First-principles data

- S₂UY (R3̄m): r2SCAN meta-GGA net magnetic moment 0.74 μB/atom
- CaCu3Cr4O12 (Im-3): r2SCAN meta-GGA net magnetic moment 0.00 μB/atom
- O₅OsSiSr (C2/c): r2SCAN meta-GGA net magnetic moment 0.00 μB/atom
- Na3Tc2PdAs3 (P21/m): r2SCAN meta-GGA (remark: the magnetic order is undecided) net magnetic moment 0.10 μB/atom
- AuIrLa₂ (P2₁/m): r2SCAN meta-GGA net magnetic moment 0.00 μB/atom
- AlF₆Rb₂Tl (Fm3̄m): r2SCAN meta-GGA net magnetic moment 0.00 μB/atom
- quartz-type aluminum arsenate: r2SCAN meta-GGA net magnetic moment 0.00 μB/atom
- BiCd2I7 (R-3): r2SCAN+rVV10 net magnetic moment 0.00 μB/atom
- GdFeO3-type O₃TiY: r2SCAN meta-GGA net magnetic moment 0.20 μB/atom; vs lab value: saturation moment per atom = 0.168 μB (orthorhombic GdFeO3-type perovskite, single crystal, 5 K, SQUID magnetometry)
- LuNaTe₂ (R3̄m): DFT (PBE) net magnetic moment 0.00 μB/atom
- F₆InNb (Fm3̄m): DFT (PBE) net magnetic moment 0.00 μB/atom
- Bi₂Se₂Te (R3m): r2SCAN+rVV10 net magnetic moment 0.00 μB/atom
- Sr2Nb3O9 (P4/mmm): r2SCAN meta-GGA net magnetic moment 0.00 μB/atom
- Rh₂Sb₂Sr (P4/nmm): DFT (PBEsol) net magnetic moment 0.00 μB/atom
- FeO₄Ru (I4₁md): r2SCAN meta-GGA net magnetic moment 0.00 μB/atom
- P₂Rh₂Th (P4/nmm): r2SCAN meta-GGA (remark: the magnetic order is undecided) net magnetic moment 0.09 μB/atom